First-principles data

| crystal | symmetry | system | theory | V/N [Å³ per atom] | experiment |
|---|---|---|---|---|---|
| β-InSe | - | under biaxial strain of -1.5% in the (0001) plane | PBE+D3(BJ) | 28.9 | - |
| cubic CsPbBr3 | Pm-3m | [111] axis strained uniaxially by -2.4% | PBE+D3(BJ) | 42.0 | unstrained CsPbBr3 (Pm-3m): volume = 40.45 Å³/atom (diffraction) |
| PbGe2SnTe5 | P3m1 | - | r²SCAN+rVV10 | 30.3 | - |
| K2AgSbBr6 | Fm-3m | under 4 GPa | SevenNet-l3i5 (machine-learned potential) | 31.5 | - |
| SrHfP2 | R-3m | under 0.5 GPa | LDA | 21.2 | - |
| PbZrO2Br2 | P4mm | - | PBE+D3(BJ) | 20.5 | - |
| YAlN2 | P4/mmm | - | rSCAN | 12.0 | - |
| Hf2ZrGe3N8 | P1 | - | PBEsol | 12.4 | - |
| Pb2TiSnO6 | Pmm2 | - | MACE-MPA-0 (machine-learned potential) | 13.6 | - |
| GaBAsP | R3m | - | rev-vdW-DF2 | 17.1 | - |
| NaFeNb2O6 | P4/mmm | - | MACE-MPA-0 (machine-learned potential) | 12.9 | - |
| Li2NbOsO6 | R3 | under biaxial strain of -0.8% in the (0001) plane | SevenNet-0 (machine-learned potential) | 10.6 | - |
| InAl3O6 | Cm | - | PBE | 10.7 | - |
| InCuSc2O4 | P-6m2 | - | LDA | 13.0 | - |
| CoAgCu2Al6 | P3m1 | - | PET-OMAD-S (machine-learned potential) | 14.8 | - |
| NiAs-type PtPb | - | - | PBE | 23.1 | volume = 21.49 Å³/atom (diffraction) |
| TiPtSi | Pnma | under biaxial strain of -1.2% in the (100) plane | PBE | 14.8 | - |
| BiRuO3 | R3c | - | MACE-MPA-0 (machine-learned potential) | 12.8 | - |
| TlGaTeSe | Amm2 | - | PBEsol | 27.5 | - |
| Al2In2PAs2Sb | Pmm2 | - | PBE | 27.1 | - |
| W2NiPt | Pmm2 | - | EAM (force field) | 15.4 | - |
| PdAuBi8 | C222 | - | PBEsol | 28.3 | - |
| KAu3S2 | C2/m | - | r2SCAN | 26.4 | - |
| α-Hf | - | under 4.5 GPa | PBEsol | 20.8 | Hf (P63/mmc) at ambient pressure: volume = 22.38 Å³/atom (diffraction) |